| crystal | symmetry | system | theory | remark | result | measured |
|---|---|---|---|---|---|---|
| CdSiN2 | P-6m2, #187 | - | DFT (LDA) | - | formation energy 0.6 eV per atom | - |
| Zr3GeN | Cmcm, #63 | - | DFT-HSE06 | - | volume 17 Å³ per atom | - |
| C3N | Cmmm, #65 | - | optPBE-vdW | - | formation energy -0.1 eV per atom | - |
| Hg2NBr | P63/mmc | - | DFT-PBEsol | - | formation energy 0.1 eV per atom | Hg2NBr (phase not stated): formation enthalpy 15 kcal/mol |
| CoAgAl6 | R-3 | - | BEEF-vdW | - | density of electronic states g(E) within roughly 0.2 eV on either side of the Fermi level 0.459 states/eV per atom | - |
| Pb2AgCuS2F2 | P-4m2 | - | SevenNet-0 (machine-learned potential) | - | volume 18 Å³ per atom | - |
| Ti3MoCo4 | R-3m, #166 | - | DFT-r2SCAN | - | formation energy -0.3 eV per atom | - |
| NbTa3Co7Cu | P3m1, #156 | - | PET-OMat-S (machine-learned potential) | - | Voigt–Reuss–Hill shear modulus 86.62 GPa; polycrystalline Young's modulus (Hill) 227.8 GPa; elastic stiffness coefficient c11 357.4 GPa; elastic stiffness coefficient c12 134.0 GPa; elastic stiffness coefficient c13 134.6 GPa; elastic stiffness coefficient c33 327.5 GPa | - |
| zircon-type LuVO4 | - | uniaxial strain ε = -1% along [110] | DFT-HSE06 | - | calculated energy band gap 4.4 eV | unstrained LuVO4 (I41/amd): band gap 3.8 eV (single crystal) |
| Au2InAsSe4 | I-4, #82 | - | DFT-HSE06 | - | electron effective mass m* 0.28 m_e | - |
| Y4Rh3Pt | P4/mmm, #123 | - | DFT-r2SCAN | - | density of electronic states g(E) within roughly 0.2 eV on either side of the Fermi level 0.495 states/eV per atom | - |
| Zr4N2O5 | I4cm, #108 | biaxial ε∥ = +1%, (110) plane | rev-vdW-DF2 | - | calculated lowest direct bandgap 2.506 eV | - |
| Y3AlTe6 | R-3, #148 | under an applied pressure of 4 GPa | AM05 | doubtful: the gap is so narrow that the bands may be crossed or inverted | calculated energy band gap 0.1 eV | - |
| Ba3PbO4 | Cmmm, #65 | - | MACE-MPA-0 (machine-learned potential) | - | frequency of the lowest Γ-point optical mode (negative values denote imaginary frequencies) -119.5 cm^-1 | - |
| Y5LiIn4 | P4/mmm | at 1 GPa | DFT-r2SCAN | - | dilatation ΔV/V -1.784 % | - |
| C26H12Se8 | P-1, #2 | - | r2SCAN+D3(BJ) | - | bulk modulus B 12 GPa | - |
| MgZrIrIn | F-43m, #216 | - | optB86b-vdW | - | hole conductivity effective mass (directional harmonic mean) 0.555 m_e; Voigt–Reuss–Hill shear modulus 48.97 GPa; polycrystalline Young's modulus (Hill) 131.2 GPa; elastic stiffness coefficient c11 160.4 GPa; elastic stiffness coefficient c12 124.7 GPa | - |
| CoPt | R-3m, #166 | under an applied pressure of 9 GPa | DFT-r2SCAN | - | a 2.657 Å; c-axis lattice parameter 12.70 Å; crystallographic density Dx 16.29 g/cc; ⟨dNN⟩ 2.615 Å; mean distance between the platinum site and the 12 closest atoms 2.636 Å | CoPt (phase not stated) at ambient pressure: density 15.74 g/cm³ (annealed, partially ordered) |
| SiP2O7 | P6_3/m, #176 | biaxial ε∥ = -2%, (0001) plane | DFT-PBEsol | without LO-TO splitting | ω_max(Γ) 1264 cm^-1 | unstrained SiP2O7 (cubic, Pa-3): highest zone-centre phonon 1234 cm⁻¹ (polycrystal, Ag mode, Raman spectroscopy) |
| Bi2Te3 | P21/m | - | optPBE-vdW | - | photon energy at which the absorption coefficient reaches 10 μm⁻¹ 1.210 eV; R(589 nm) 62.94 %; 589 nm refractive index 5.808; imaginary refractive index (589 nm) 4.043; 193 nm refractive index 1.527; imaginary refractive index (193 nm) 1.103 | Bi2Te3 (R-3m): refractive index 9.2 |
| KV2S2O | P4/mmm, #123 | - | DFT-PBEsol | - | density of electronic states g(E) within roughly 0.4 eV on either side of the Fermi level 0.341 states/eV per atom; maximum spin magnetic moment on a single atom 1.312 Bohr magnetons | - |
| GaAsO3 | R3m, #160 | - | HSE06+BSE | - | index of refraction n at a wavelength of 589 nm accounting for electron-hole attraction 2.101 | - |
| GeSnO3 | Pm-3m, #221 | - | rev-vdW-DF2+U | - | calculated lowest direct bandgap 2.460 eV | - |
| LaAuCu2 | Cmcm, #63 | - | optB88-vdW | - | density of electronic states g(E) within roughly 0.2 eV on either side of the Fermi level 0.535 states/eV per atom | - |
| C5FeO5 | C2/c, #15 | - | optB86b-vdW | - | electron effective mass m* 4.58 m_e | - |
| O | P4_2/mnm, #136 | under an applied pressure of 3 GPa | PBEsol+D3 | - | maximum spin magnetic moment on a single atom 0.624 Bohr magnetons | - |
| Sn4CdS4Te | I4/m, #87 | - | sX-LDA | - | calculated lowest direct bandgap 0.889 eV | - |
| Ti3NbN2 | Imma, #74 | - | SevenNet-l3i5 (machine-learned potential) | - | frequency of the lowest Γ-point optical mode (negative values denote imaginary frequencies) -49.87 cm^-1 | - |
| Ni8SbP2 | C2/m | - | PBEsol+DMFT | - | largest lasting magnetic moment of any d shell in the paramagnetic regime 0.059 Bohr magnetons; largest equal-time local magnetic moment of any d shell 0.982 Bohr magnetons; quasi-particle mass in units of the bare band mass 1.338 | - |
| D022 VPt3 | I4/mmm | spins alternating (001) planes | DFT-PBEsol | - | volume 14 Å³ per atom | VPt3 (I4/mmm): volume 14.58 Å³/atom (diffraction) |
| LaSc2ZnN | P4/mmm, #123 | - | mBEEF | - | formation energy -0.8 eV per atom | - |
| CrCo2Ge | P4/mmm, #123 | - | DFT-PBEsol | - | a 3.917 Å; c-axis lattice parameter 2.967 Å; crystallographic density Dx 8.846 g/cc; ⟨dNN⟩ 2.457 Å; shortest center-to-vertex distance in the Ge coordination polyhedron 2.457 Å; d_max from Ge to its first coordination shell 2.967 Å | - |